First-principles data

[DFT-PBE] MgAuAl [F-43m]: volume = 20.3 Å³ per atom
[DFT-PBEsol] Pd4Al5Si3 [P-43m]: volume = 16.3 Å³ per atom
[r²SCAN+rVV10] Ca3PbSe [Pm-3m]: volume = 32.3 Å³ per atom
[DFT-r2SCAN] Zn2PCl [Pna21]: volume = 22.0 Å³ per atom
[DFT-HSE06] LiBiS2 [Fd-3m]: volume = 21.4 Å³ per atom
[DFT-r2SCAN] GeSb2O6 [P312]: volume = 12.3 Å³ per atom
[r²SCAN+rVV10] magnesium thiogallate [R-3m]: volume = 20.6 Å³ per atom [experimental value: MgGa2S4 (C2/c): volume 20.81 Å³/atom (diffraction)]
[vdW-DF-cx] ScSI [Pmmn]: volume = 28.8 Å³ per atom
[DFT-r2SCAN] GaAl4N5 [P3m1]: volume = 10.6 Å³ per atom
[rev-vdW-DF2] LuSbSe [P4/nmm]: volume = 24.3 Å³ per atom
[r²SCAN+rVV10] RbS2 [C2]: volume = 29.5 Å³ per atom
[DFT-r2SCAN] Na2Pd(CN)4 [P-1]: volume = 17.1 Å³ per atom
[r²SCAN+rVV10] GeBrF [Pna21]: volume = 23.0 Å³ per atom
[r²SCAN+rVV10] Ta2SiNS4 [P-3m1]: volume = 16.8 Å³ per atom
[r²SCAN+D4] AlGeTe [R-3m]: volume = 28.4 Å³ per atom
[r²SCAN+rVV10] barium hydride iodide [P4/nmm]: volume = 28.5 Å³ per atom [experimental value: volume 30.56 Å³/atom (diffraction)]